Crystal & Symmetry & Case & experiment & Method & E$_{form}$ [eV/atom] \\
\hline
trigonal Bi$_3$Te$_3$BrCl$_2$ & P31m & - & - & r²SCAN+D3 & -0.66 \\
MnCrO4 & Cmcm & - & - & r²SCAN+U & -1.89 \\
rhombohedral GaScF$_6$ & R$\bar{3}$ & - & - & r2SCAN meta-GGA & -3.59 \\
hexagonal AuCu$_2$K$_3$Te$_3$ & P6$_3$/mmc & - & - & DFT (PBE) & -0.61 \\
Mn2GeTe3 & P63/mmc & - & - & r²SCAN+rVV10 & -0.35 \\
monoclinic AlEu$_2$S$_3$Br & P2$_1$ & - & - & r²SCAN+rVV10 & -1.94 \\
trigonal K$_2$GeBr$_6$ & P$\bar{3}$m1 & - & - & rev-vdW-DF2 & -1.04 \\
hexagonal W$_2$V$_2$GeC$_3$ & P$\bar{6}$m2 & spin polarization neglected & - & r2SCAN meta-GGA & -0.23 \\
tetragonal CrBeHgF$_4$ & P4/n & - & - & r²SCAN+rVV10 & -2.62 \\
rhombohedral VScC$_2$ & R$\bar{3}$m & - & - & r2SCAN meta-GGA & -0.57 \\
2H-tantalum(IV) telluride & P6$_3$/mmc & - & - & optB86b-vdW & -0.32 \\
tetragonal iron(III) arsenate (FeAsO$_4$) & I4$_1$md & - & FeAsO4 (P21/c): formation enthalpy -899 kJ/mol, or -1.553 eV/atom (298.15 K, calorimetry) & r²SCAN+U & -1.48 \\
monoclinic WMnLiCl$_6$ & C2 & - & - & r²SCAN+U & -1.46 \\
monoclinic LaBa$_2$RbTe$_4$ & P2$_1$/m & - & - & r²SCAN+rVV10 & -1.87 \\
YSBr & Pmmn & - & - & r²SCAN+D4 & -2.32 \\
LiBe2(BO3)F2 & C2 & - & - & r²SCAN+rVV10 & -3.01 \\
MgZn2N2 & P-3m1 & - & - & HSE06 hybrid DFT & -0.20 \\
tetragonal CoKO$_2$ & I$\bar{4}$2d & - & - & DFT (PBEsol) & -1.24 \\
tetragonal HgMgSiS$_4$ & I$\bar{4}$ & - & - & r²SCAN+rVV10 & -0.85 \\
tetragonal Mn$_2$Mg$_8$Ge$_5$ & I4/m & - & - & r²SCAN+rVV10 & -0.29 \\
Li3NdBi2 & P-3m1 & - & - & r2SCAN meta-GGA & -0.85 \\
Cs2PtHg & Fm-3m & - & - & DFT (PBE) & -0.01 \\
orthorhombic IrLiB & Fddd & - & - & DFT (PBE) & -0.45 \\
tetragonal CdTl$_2$SiS$_4$ & I$\bar{4}$2m & - & - & r²SCAN+rVV10 & -0.70 \\
NaPt3O4 & Pm-3n & - & - & DFT (PBE) & -0.74 \\
CoMnSi2N4 & Pc & - & - & r2SCAN meta-GGA & -0.87 \\
monoclinic VCr$_4$CuS$_8$ & Cm & - & - & r2SCAN meta-GGA & -0.99 \\
cubic PtNpSb & F$\bar{4}$3m & - & - & r²SCAN+rVV10 & -1.00 \\
monoclinic NbSeCl & P2$_1$/m & - & - & r²SCAN+rVV10 & -1.30 \\
cubic PbNi$_4$Y & F$\bar{4}$3m & - & - & r2SCAN meta-GGA & -0.21 \\
Si2B2O7 & P6mm & - & - & r2SCAN meta-GGA & -2.77 \\
orthorhombic potassium hexafluoroiodate(V) (KIF$_6$) & Pmn2$_1$ & - & - & r2SCAN meta-GGA & -2.05 \\